Calculated properties

DFT-r2SCAN run on Li3RhAl2 (space group P4/mmm) finished: mean atomic volume = 15.9 Å³/atom
DFT-r2SCAN run on tetragonal ordered Rb0.5Na0.5MgF3 (space group #99) (remark: without LO-TO splitting) finished: top zone-centre optical mode = 482 cm-1
DFT-r2SCAN run on cubic C1 Ru3 Sn1 (space group #221) finished: hyperbolic bandwidth = 0.00 eV, chroma in the L*a*b* color space = 6, CIELAB L* = 80, a* value = 4, yellowness (b*) = -5, lowest principal plasma energy = 3.61 eV
an independent-particle absorption spectrum (r²SCAN+rVV10, shifted to HSE06's gap) run on Na4HgP2 (space group R-3m) finished: theoretical maximum solar cell efficiency for a film 50 nm thick = 7.3 %, birefringence at 589 nm = 1.271, RI at 589 nm = 2.87, calculated offset of the absorption edge above E_g = 0.48 eV
strained cells' levels (r²SCAN, without spin-orbit coupling) run on monoclinic As1 Ga2 In1 Te3 (space group #8), temperature: 300, bands: hse06, carriers: holes, doping: 19 finished: hole deformation potential = 2.3 eV
DFT-r2SCAN run on cubic Bi1 Ni4 Pb3 Zr4 (space group #215) finished: ΔE_f = -0.48 eV per atom
DFT-r2SCAN run on In2TeSe (space group R-3m) finished: magnetization M = 0.00 μB/atom
r²SCAN+rVV10 run on Ruddlesden-Popper barium orthoplumbate finished: mean atomic volume = 17.6 Å³/atom; vs lab value: volume = 17.44 Å³/atom (diffraction)
DFT-PBEsol run on hexagonal Cu1 Sb1 (space group #194) finished: mean atomic volume = 18.8 Å³/atom
r²SCAN+rVV10 run on rhombohedral Cl3 Rb1 Sr1 (space group #148) finished: ΔE_f = -2.63 eV per atom
DFT-r2SCAN run on LuHfN2 (space group R-3m) finished: mean atomic volume = 12.3 Å³/atom
DFT-r2SCAN run on cubic Ag2 Al1 F6 Li1 (space group #225) finished: ΔE_f = -2.68 eV per atom